compound; space group; case; functional; result; experimental value
MgZn₃Hg₂S₂Se₄; Cm, monoclinic; -; PET-OMat-S+D3(BJ) (machine-learned potential); "isotropic shear modulus μ (Hill approximation) 19.66 GPa; Young's modulus (Voigt–Reuss–Hill average) 52.96 GPa; Poisson's ratio from the Hill-averaged bulk and shear moduli 0.347; longitudinal sound speed in the polycrystalline material 3.818 km/s; transverse wave speed cT in a polycrystalline solid 1.849 km/s; θD from the mean sound velocity 214.2 K"; -
ZrSeS; P-3m1, trigonal; -; B3PW91; calculated electronic band gap 1.32 eV; ZrSeS (alloy, P-3m1): band gap = 1.32 eV (optical absorption)
ordered ScP₀.₈Sb₀.₂; R-3m, rhombohedral; -; GGA-PBEsol; density of states N(E) averaged over approximately EF ± 0.2 eV 0.212 states/eV per atom; -
CdNb2O6; C2/m; -2.4% biaxial strain in the (001) plane; HSE; "photon energy at which the absorption coefficient reaches 10 μm⁻¹ 5.557 eV; reflectance at 589 nm 12.84 %; 589 nm refractive index 2.117; absorption index k at 589 nm 0.000; 193 nm refractive index 2.970; absorption index k at 193 nm 1.161"; -